Computed values

Within MN12-SX, Ag1 Cu1 in P4/mmm is found to have a theoretical band gap of 0.00 eV.
Within r2SCAN+D3(BJ)-ATM, Cs3 Te4 V1 in I-43m is found to have a mean electron effective mass of 1.13 electron masses.
Within OFR2, Al1 In3 P4 in R-3m (+3% uniaxial strain along [0001], other dimensions held) (remark: doubtful) is found to have a density of states within about 0.2 eV of the Fermi level of 0.508 states/eV per atom.
Co7 Mo3 Ta1 W2 in R3m was studied in DFT-PBEsol, where its density of states within about 0.4 eV of the Fermi level equals 1.163 states/eV per atom, its spin polarisation near the Fermi level equals -4.97 % and its largest spin moment on one atom equals 0.870 μB.
Within hybrid DFT (HSE06), Na6CrS4 in P63mc (spins alternating (0001) planes) is found to have a theoretical band gap of 1.89 eV.
Within DFT-PBEsol, Mo1 Nb1 W1 in C2/m (at 16 GPa) (remark: doubtful: the average over energy may be far from the value at the Fermi level itself, and can even change the other way) is found to have a density of states within about 0.2 eV of the Fermi level of 0.463 states/eV per atom.
C28H16S2 in P21/c was studied in r2SCAN+D3(BJ), where its shortest distance from S to its first shell of neighbours equals 1.743 Å and its longest distance from S to its first shell of neighbours equals 1.744 Å.
Within hybrid DFT (HSE06), Ba4 Na1 O12 Ta3 in Im-3m (+3% shear strain between [110] and [001]) is found to have a theoretical smallest direct gap of 4.562 eV, an energy relative to the unstrained cell of 3.284 meV/atom and a shear stress of 2.477 GPa.
Cu2 Nb1 in I4/mmm was studied in MACE-MPA-0 (machine-learned potential), where its bulk modulus equals 141 GPa.
Within DFT-PBEsol, Mo3 Ta5 in P4/mmm (remark: doubtful: it relaxed to a cell whose proportions differ from the given one's by over 8%) is found to have a formation energy of -0.16 eV per atom.
Within DFT (r2SCAN), Al1 In2 P3 in Imm2 (on the lattice of In2AlAs3) is found to have a lowest optical phonon at the zone centre (negative if imaginary) of 75.75 cm⁻¹.
Within SevenNet-0 (machine-learned potential), Ag7 Cu1 in C2/m is found to have a shear modulus (Hill average) of 16.95 GPa, a Young's modulus (Hill average) of 47.91 GPa, a Poisson's ratio (Hill average) of 0.414, a longitudinal speed of sound in a polycrystal of 3.430 km/s, a transverse speed of sound in a polycrystal of 1.316 km/s and an elastic Debye temperature of 171.6 K.
Within PET-OMat-S (machine-learned potential), Pb1 Se2 Te3 Zn4 in I-4m2 is found to have a volume of 30.0 Å³ per atom.
Within DFT-PBEsol, Cu1 Ni2 Sn1 in P4/mmm is found to have an elastic Debye temperature of 373.2 K.
In the lab, In1 P1 (F-43m) shows a volume of 25.27 Å³/atom (diffraction). Within GFN1-xTB (tight binding), In1 P1 in P6_3/mmc is found to have a volume of 20.6 Å³ per atom.
Within LAK, HfSTe in F-43m is found to have a volume of 29.4 Å³ per atom.
Within DFT-PBEsol, Ag3 Cu2 Ir2 in C2/m (on the lattice of Co2Ag3Cu2) is found to have a density of states within about 0.2 eV of the Fermi level of 0.883 states/eV per atom.
Within DFT-PBEsol, B11 TiAu in P4/nmm (-2% biaxial strain in the (001) plane) is found to have a density of states within about 0.2 eV of the Fermi level of 0.488 states/eV per atom, a mean Fermi velocity of 4.228 10⁵ m/s and a mean in-plane stress, positive in tension of -3.397 GPa.
In experiments on S (Fddd), the band gap is 2.65 eV (direct). Within rev-vdW-DF2, S in Pnnm is found to have a theoretical band gap of 1.94 eV.
As measured, BaAl2O4 (P6322) has a = 5.224, c = 8.777 Å (diffraction). As measured, BaAl2O4 (P63) has a density of 3.99 g/cm³. Within hybrid DFT (HSE06), paraelectric BaAl2O4 is found to have a lattice constant a of 5.209 Å, a lattice constant c of 8.888 Å, a density of 4.059 g/cm³, a mean distance to the nearest neighbour of 1.909 Å, a shortest distance from Ba to its first shell of neighbours of 2.889 Å and a longest distance from Ba to its first shell of neighbours of 3.008 Å.
Within DFT (r2SCAN), Ba2CoZnN in P4/mmm is found to have a volume of 23.6 Å³ per atom.
Within DFT-PBEsol, Ir1 La1 Pd1 in Imma (remark: without LO-TO splitting) is found to have a highest zone-center phonon frequency of 241 cm⁻¹.
Within DFT-PBEsol, Cd5 S2 Te4 Zn1 in P3m1 is found to have a shear modulus (Hill average) of 15.79 GPa, a Young's modulus (Hill average) of 42.64 GPa, an elastic constant C11 of 71.99 GPa, an elastic constant C12 of 35.09 GPa, an elastic constant C13 of 32.68 GPa and an elastic constant C33 of 81.88 GPa.
Within r2SCAN+D3(BJ), F4 Xe1 in I4/m (+4.5% shear strain between [001] and [110]) is found to have an energy relative to the unstrained cell of 0.538 meV/atom and a shear stress of 0.249 GPa.